K7TaAs4 in Pmn21 was studied in PBE0, where its calculated widest gap in the density of states around E_F equals 2.441 eV and its calculated occupied-unoccupied gap equals 2.441 eV. In the lab, it shows a band gap of 1.8 eV.